magnesium germanium nitride [P3m1, No. 156] (biaxial ε∥ = +0.8%, (0001) plane) was studied in DFT-PBEsol (remark: doubtful: the gap is so narrow that the bands may be crossed or inverted), where its theoretical band gap equals 0.1 eV. In the lab, MgGeN2 (Pna21) shows a band gap of 4.28 eV (film, optical transmittance). ZrTiC [R3m, No. 160] was studied in PET-MAD-S 1.6 (machine-learned potential), where its mean atomic volume equals 15 Å^3/atom. Within MACE-MPA-0 (machine-learned potential), Ru2GeTi [P4/mmm, No. 123] is found to have a C44 of 97.81 GPa, a Hill-averaged Poisson ratio of 0.309, a longitudinal sound speed in the polycrystalline material of 6.431 km/s, a shear sound speed (polycrystalline) of 3.379 km/s and a θD^el of 465.6 K. In experiments on Ru2GeTi (Fm-3m), the Debye temperature is 487 K (polycrystal, calorimetric, low-temperature heat capacity). Within DFT-PBEsol, calcite-type gallium borate is found to have a mean atomic volume of 9 Å^3/atom. When it is measured, the volume is 8.53 Å³/atom (100 K, diffraction). lithium cyanamide [I4/mmm, No. 139] was studied in optB86b-vdW, where its direction-averaged hole mass mh (harmonic mean) equals 1.139 m_0. Within DFT-r2SCAN, silver subfluoride (Ag2F) [P-3m1] (+1% uniaxial strain along [1-100]) is found to have a mean atomic volume of 15 Å^3/atom. Measurements on unstrained Ag2F (P-3m1) find a volume of 14.56 Å³/atom (diffraction). HfWN2 [P-6m2, No. 187] was studied in DFT-PBEsol, where its mean atomic volume equals 11 Å^3/atom. rutile tin dioxide (biaxial ε∥ = -1%, (001) plane) was studied in DFT-PBE, where its theoretical lowest direct bandgap equals 0.864 eV. When SnO2 (P42/mnm) is measured, the band gap is 3.5 eV (n-type electrode). rock-salt SrSe [Fm-3m] was studied in r2SCAN+D3(BJ), where its theoretical lowest direct bandgap equals 3.205 eV. In experiments on it, the smallest direct gap is 4.47 eV (NaCl type, single crystal, 2 K, direct gap at X point). Within PBEsol+D3, ordered Mg0.5Zn0.5O [P3m1, No. 156] is found to have a mean atomic volume of 12 Å^3/atom. fcc copper (under uniaxial strain of +3% in the [111] direction) was studied in PET-OMat-S (machine-learned potential), where its ΔE vs. the undeformed cell equals 6.076 meV atom⁻¹ and its uniaxial tensile stress (negative in compression) equals 5.406 GPa. Within DFT-PBEsol, CaRu2P2 [I4/mmm] is found to have a DOS within ~0.2 eV of EF of 0.280 states/eV per atom, a Hill-averaged shear modulus GH of 91.16 GPa, a Young's modulus (Voigt–Reuss–Hill average) of 220.2 GPa, a C11 of 312.5 GPa, a C12 of 116.2 GPa and a C13 of 58.70 GPa. SrCd2Ge2 [I4/mmm, No. 139] was studied in PET-OMAD-S (machine-learned potential), where its C44 equals 15.07 GPa, its Hill-averaged Poisson ratio equals 0.343, its longitudinal sound speed in the polycrystalline material equals 3.334 km/s, its shear sound speed (polycrystalline) equals 1.629 km/s and its θD^el equals 190.9 K. lithium zinc nitride [F-43m, No. 216] (biaxial ε∥ = +1.5%, (111) plane) was studied in DFT-PBEsol, where its a equals 4.893 Å, its mass density equals 4.897 g/cm³, its mean distance to the closest neighbouring atom equals 2.084 Å, its minimum distance from Zn to its nearest neighbors equals 2.089 Å, its distance from zinc to the furthest atom in its first coordination sphere equals 2.129 Å and its perpendicular strain ε⊥ along the (111) normal equals -0.938 %. Measurements on unstrained LiZnN (antifluorite type, F-43m) find a density of 4.61 g/cm³. Measurements on unstrained LiZnN (fluorite type, F-43m) find a = 4.877 Å. Within PET-OMat-S (machine-learned potential), Ga2AlP3 [I-4m2, No. 119] is found to have a mean atomic volume of 21 Å^3/atom. Within DFT-PBEsol, Ni2Ga3 [P-3m1] (-1% biaxial strain in the (0001) plane) is found to have a DOS within ~0.2 eV of EF of 0.272 states/eV per atom, a direction-averaged Drude plasma frequency of 5.506 eV, a ħω_p,ab of 5.929 eV, a c-axis unscreened plasma energy of 4.542 eV, a product of resistivity and electron mean free path, averaged over directions of 12.93 10⁻¹⁶ Ω m² and a product of resistivity and electron mean free path in the ab plane of 11.33 10⁻¹⁶ Ω m².